DFT results

## CsLaBi (space group I4/mmm)
MACE-MPA-0 (machine-learned potential) results
elastic stiffness constant C44: 8.30 GPa

## CuPt-ordered GaP₀.₅As₀.₅ (space group R3m)
GFN1-xTB (tight binding) results
elastic stiffness constant C44: 30.71 GPa
Poisson's ratio (Voigt–Reuss–Hill average): 0.270
empirically estimated Vickers hardness: 5.181 GPa
longitudinal wave speed cL in a polycrystal: 4.973 km s⁻¹
transverse acoustic velocity vT in polycrystalline form: 2.793 km s⁻¹
Debye temperature from elastic wave velocities: 324.6 K

## PtAg2Ir3 (space group P4mm)
PET-OMat-S (machine-learned potential) results
elastic stiffness constant C44: 72.17 GPa

## trigonal VTaTiC₃ (space group P3m1)
SevenNet-l3i5 (machine-learned potential) results
elastic stiffness constant C44: 191.4 GPa

## rock-salt TiN (space group Fm-3m)
PBE results
elastic stiffness constant C44: 168.1 GPa
Poisson's ratio (Voigt–Reuss–Hill average): 0.223
longitudinal wave speed cL in a polycrystal: 9.957 km s⁻¹
transverse acoustic velocity vT in polycrystalline form: 5.945 km s⁻¹
Debye temperature from elastic wave velocities: 922.2 K
lab value: C44 = 163 GPa (cubic), Poisson's ratio = 0.22 (ceramic), longitudinal speed of sound = 9.4 km/s (Brillouin scattering), transverse speed of sound = 5.72 km/s (Brillouin scattering), Debye temperature = 636 K (B1, calorimetric, computed per mole of metal atoms, not per mole of all atoms, low-temperature specific heat)

## wurtzite InSb (space group P6₃mc), at 0.5 GPa
PBE results
remark: doubtful
elastic stiffness constant C44: 15.15 GPa
Poisson's ratio (Voigt–Reuss–Hill average): 0.306
longitudinal wave speed cL in a polycrystal: 3.378 km s⁻¹
transverse acoustic velocity vT in polycrystalline form: 1.787 km s⁻¹
Debye temperature from elastic wave velocities: 180.0 K
lab value: InSb (F-43m) at ambient pressure: Poisson's ratio = 0.298 (isotropic average of measured elastic constants), longitudinal speed of sound = 3.8 km/s, transverse speed of sound = 1.91 km/s (293 K); InSb (zincblende, F-43m) at ambient pressure: Debye temperature = 205 K (from elastic constants, referred to 0 K)

## rhombohedral Ti₂Fe₄SnC (space group R3̄m)
PET-OMat-S (machine-learned potential) results
elastic stiffness constant C44: 45.59 GPa

## cubic LiIn (space group Pm3̄m), on the lattice of LiPb
PBE results
elastic stiffness constant C44: 22.44 GPa
Poisson's ratio (Voigt–Reuss–Hill average): 0.238

## trigonal In₄TeSeS₂ (space group P3m1)
SevenNet-l3i5+D3(BJ) (machine-learned potential) results
elastic stiffness constant C44: 6.41 GPa

## Ni2ZnTi (space group Fm-3m)
LDA results
elastic stiffness constant C44: 106.3 GPa
Poisson's ratio (Voigt–Reuss–Hill average): 0.367

## trigonal Ir₂TlGe₂ (space group P3̄m1)
PET-OMat-S (machine-learned potential) results
elastic stiffness constant C44: 31.83 GPa

## dhcp Al (space group P63/mmc)
EAM (force field) results
elastic stiffness constant C44: 16.71 GPa

## hexagonal MgCd₂Se₃ (space group P6₃mc)
PET-OMAD-S+D3(BJ) (machine-learned potential) results
elastic stiffness constant C44: 10.48 GPa
Poisson's ratio (Voigt–Reuss–Hill average): 0.396
longitudinal wave speed cL in a polycrystal: 3.697 km s⁻¹
transverse acoustic velocity vT in polycrystalline form: 1.532 km s⁻¹
Debye temperature from elastic wave velocities: 172.8 K

## trigonal Ge₃Si₂C (space group P3m1)
PET-OMat-S (machine-learned potential) results
elastic stiffness constant C44: 49.56 GPa

## B2 MgAu (space group Pm-3m)
LDA results
elastic stiffness constant C44: 63.03 GPa
Poisson's ratio (Voigt–Reuss–Hill average): 0.349
longitudinal wave speed cL in a polycrystal: 3.682 km s⁻¹
transverse acoustic velocity vT in polycrystalline form: 1.775 km s⁻¹
Debye temperature from elastic wave velocities: 232.7 K

## α-Li₃N
PET-OMAD-S+D3(BJ) (machine-learned potential) results
elastic stiffness constant C44: 19.47 GPa
Poisson's ratio (Voigt–Reuss–Hill average): 0.231
longitudinal wave speed cL in a polycrystal: 8.909 km s⁻¹
transverse acoustic velocity vT in polycrystalline form: 5.268 km s⁻¹
Debye temperature from elastic wave velocities: 800.9 K
lab value: C44 = 17 GPa (acoustic slopes of measured phonon dispersion curves), Debye temperature = 670 K (alpha, hexagonal, single crystal, calorimetric, heat-pulse relaxation calorimetry)

## trigonal ordered W₀.₅Mo₀.₅N (space group P3̄m1)
PET-OMat-S (machine-learned potential) results
elastic stiffness constant C44: 281.1 GPa
Poisson's ratio (Voigt–Reuss–Hill average): 0.239
longitudinal wave speed cL in a polycrystal: 7.160 km s⁻¹
transverse acoustic velocity vT in polycrystalline form: 4.192 km s⁻¹
Debye temperature from elastic wave velocities: 639.6 K

## hexagonal VHI (space group P6₃/mmc)
MACE-MPA-0 (machine-learned potential) results
elastic stiffness constant C44: 1.78 GPa

## trigonal Pb₂MgSeTe₂ (space group P3̄m1)
PET-OMat-S (machine-learned potential) results
elastic stiffness constant C44: 29.11 GPa
Poisson's ratio (Voigt–Reuss–Hill average): 0.285
longitudinal wave speed cL in a polycrystal: 3.183 km s⁻¹
transverse acoustic velocity vT in polycrystalline form: 1.745 km s⁻¹
Debye temperature from elastic wave velocities: 185.2 K

## rhombohedral GaBP₂ (space group R3m)
PET-OMat-S (machine-learned potential) results
elastic stiffness constant C44: 67.15 GPa
Poisson's ratio (Voigt–Reuss–Hill average): 0.219
empirically estimated Vickers hardness: 10.88 GPa
longitudinal wave speed cL in a polycrystal: 7.370 km s⁻¹
transverse acoustic velocity vT in polycrystalline form: 4.422 km s⁻¹
Debye temperature from elastic wave velocities: 577.3 K

## tetragonal In₂Ga₂Al₃Sb₇ (space group I4̄m2)
PET-OMAD-S (machine-learned potential) results
elastic stiffness constant C44: 31.49 GPa
Poisson's ratio (Voigt–Reuss–Hill average): 0.276
empirically estimated Vickers hardness: 3.690 GPa
longitudinal wave speed cL in a polycrystal: 3.940 km s⁻¹
transverse acoustic velocity vT in polycrystalline form: 2.193 km s⁻¹
Debye temperature from elastic wave velocities: 233.0 K

## rhombohedral ScPt₂In₃ (space group R3m)
PET-OMat-S (machine-learned potential) results
elastic stiffness constant C44: 20.54 GPa
Poisson's ratio (Voigt–Reuss–Hill average): 0.379
longitudinal wave speed cL in a polycrystal: 3.543 km s⁻¹
transverse acoustic velocity vT in polycrystalline form: 1.566 km s⁻¹
Debye temperature from elastic wave velocities: 186.4 K

## trigonal TiSnSSe₃ (space group P3m1)
SevenNet-l3i5+D3(BJ) (machine-learned potential) results
elastic stiffness constant C44: 9.52 GPa
Poisson's ratio (Voigt–Reuss–Hill average): 0.292

## trigonal ordered In₀.₇₅Al₀.₂₅N (space group P3m1)
PET-OMAD-S (machine-learned potential) results
elastic stiffness constant C44: 47.65 GPa
Poisson's ratio (Voigt–Reuss–Hill average): 0.327
empirically estimated Vickers hardness: 8.458 GPa
longitudinal wave speed cL in a polycrystal: 5.906 km s⁻¹
transverse acoustic velocity vT in polycrystalline form: 2.998 km s⁻¹
Debye temperature from elastic wave velocities: 412.7 K